{"formula": "C10H16N4O4", "sg": "No. 14", "case": "at a pressure of 1 GPa", "xc": "PET-OMat-S+D3(BJ) (machine-learned potential)", "average volume per atom [Å3/atom]": 8.8, "expt.": "C10H16N4O4 (P21/c) at ambient pressure: volume 9.65 Å³/atom (diffraction)"}
{"formula": "dihafnium silicide (Hf2Si)", "sg": "No. 140", "case": "uniaxially strained by -3% along [100]", "xc": "PET-OMat-S (machine-learned potential)", "average volume per atom [Å3/atom]": 18.5}
{"formula": "WRu2Ni3Al4", "sg": "P4mm", "xc": "DFT (PBEsol)", "average volume per atom [Å3/atom]": 12.6}
{"formula": "SnTi3C2Se2", "sg": "No. 156", "case": "at a pressure of 4 GPa", "xc": "DFT (PBEsol)", "average volume per atom [Å3/atom]": 14.3}
{"formula": "Co4Sn", "sg": "R-3m", "xc": "DFT (LDA)", "average volume per atom [Å3/atom]": 12.4}
{"formula": "V2Pt3", "sg": "No. 71", "case": "-1.5% biaxial strain parallel to (100)", "xc": "MACE-MPA-0 (machine-learned potential)", "average volume per atom [Å3/atom]": 14.3}
{"formula": "phi-AgIn2", "sg": "I4/mcm", "xc": "HSE12s", "average volume per atom [Å3/atom]": 22.8, "expt.": "volume 22.17 Å³/atom (diffraction)"}
{"formula": "MnCo3Pt2Ni2", "sg": "No. 115", "case": "at a pressure of 12 GPa", "xc": "DFT (r2SCAN)", "average volume per atom [Å3/atom]": 11.7}